How well do first-principles methods describe C5H8N4O2 (Pca21)?

Volume. Experiment gives 9.38 Å³/atom (100 K, diffraction). Calculations give 8.89 Å³/atom with r2SCAN+rVV10.